{"formula": "SnSi₂Ge₃", "sg": "I-4m2, No. 119", "xc": "PBEsol", "remark": "without LO-TO splitting", "highest phonon wavenumber at q = 0 (without LO–TO splitting) [cm-1]": 383}
{"formula": "rock salt SrS", "sg": "Fm-3m, No. 225", "xc": "GLLB-SC", "orientationally averaged effective hole mass (harmonic average) [m₀]": 0.670}
{"formula": "CdCl2-type CoCl₂", "sg": "R-3m, No. 166", "measured": "ordered moment = 3 μB (for Co, neutron diffraction)", "xc": "r²SCAN+rVV10", "maximum local spin moment [μ_B]": 2.617}
{"formula": "SrCa₄Fe₂O₈", "sg": "I4/mmm, No. 139", "xc": "PBE+U", "maximum local spin moment [μ_B]": 3.000}
{"formula": "PtNi₃SiGe₃", "sg": "Pm, No. 6", "xc": "PBEsol", "unit-cell edge length a [angstrom]": 5.372, "b-axis length [angstrom]": 3.479, "c-axis lattice parameter [angstrom]": 5.820, "crystallographic density Dx [g/cc]": 9.421, "average nearest-neighbor distance ⟨dNN⟩ [angstrom]": 2.345, "∠(a, c) of the conventional cell [degrees]": 90.31}
{"formula": "ordered Ge₀.₃₇₅Si₀.₆₂₅", "sg": "Cm, No. 8", "case": "ε_[100] = +1.5%, uniaxial", "xc": "GW (G0W0@PBE)", "calculated bandgap energy [eV]": 0.81}
{"formula": "NbMoTe₄", "case": "isolated sheet, biaxial in-plane strain ε = +4%", "xc": "PBEsol", "WF [eV]": 5.16}
{"formula": "Rb₂PtC₂", "sg": "P-3m1, No. 164", "measured": "volume = 26.08 Å³/atom (diffraction)", "xc": "PBE", "volume per atom [Å^3/atom]": 27.2}
{"formula": "Ba₃Al₂TiO₈", "sg": "Cm, No. 8", "case": "+1% equibiaxial strain in (001)", "xc": "MACE-MPA-0 (machine-learned potential)", "volume per atom [Å^3/atom]": 15.8}
{"formula": "BaNaAgSnSe₄", "sg": "C2, No. 5", "case": "P = 2 GPa", "xc": "PBE", "orientationally averaged effective hole mass (harmonic average) [m₀]": 0.846}
{"formula": "LaSi2TaO8", "sg": "I-4m2", "xc": "PBEsol", "remark": "doubtful", "orientationally averaged effective hole mass (harmonic average) [m₀]": 1.244}
{"formula": "MgCrF₅", "sg": "C2/c, No. 15", "xc": "r2SCAN", "magnetic moment [μ_B/atom]": 0.43}